DFT results

Ag₂HgS₂ (space group P2₁/c) by DFT-r2SCAN → D_calc 6.66 g/cm3, energy above the lowest-energy combination of other phases 30 meV/atom, E_coh 2.56 eV per atom; vs measured: density 7.85 g/cm³ (imiterite)
ordered Hg₀.₅Zn₀.₅Po (space group P3₂21), no spin by r2SCAN+rVV10 → enthalpy of formation -0.10 eV per atom
CFe₃Li (space group Pm3̄m) by DFT-PBE → atomic volume 10.7 Å^3/atom
CuLaO₄Ti (space group Cmme) by DFT-r2SCAN → enthalpy of formation -2.90 eV per atom
Ag₂Te₄Tl₂Zr (space group C222) by r2SCAN+rVV10 → net magnetization 0.00 μB per atom
AlAu₂Lu₂ (space group Immm) by DFT-r2SCAN → net magnetization 0.00 μB per atom
Mn₃Nb₆O₁₁ (space group P3̄m1) by DFT-r2SCAN → net magnetization 0.00 μB per atom
BiTe₂Th (space group P3̄m1) by r2SCAN+rVV10 → D_calc 7.38 g/cm3, E_coh 4.46 eV per atom, density of states at the Fermi level 0.228 per eV per atom
NaBiO₃ (sodium bismuthate(V)) (space group Fd3̄m) by DFT-r2SCAN → atomic volume 15.5 Å^3/atom; vs measured: NaBiO3 (R-3): volume 14.31 Å³/atom (diffraction)
Ag₂In₂STe₃ (space group C2) by DFT-HSE06 → atomic volume 31.6 Å^3/atom
Ni₆O₁₁Sb₂ (space group P1̄) by r2SCAN+U → site magnetic moment (max.) 1.66 μ_B, saturation magnetization 0.00 T, magnetic energy difference ΔE = E_other − E_FM (lowest-energy other order) -50 meV per magnetic atom
AgCd₂Te₃Tl (space group R3m) by r2SCAN+rVV10 → enthalpy of formation -0.33 eV per atom
Br₂InK (space group R3̄m) by r2SCAN+rVV10 → atomic volume 35.4 Å^3/atom
CsPb2InO6 (space group C2/m) by r2SCAN+rVV10 → atomic volume 20.3 Å^3/atom
C₂MoSc (space group P6̄m2) by DFT-r2SCAN → net magnetization 0.00 μB per atom
AgF₄Fe (space group Cmcm) by r2SCAN+U → net magnetization 0.00 μB per atom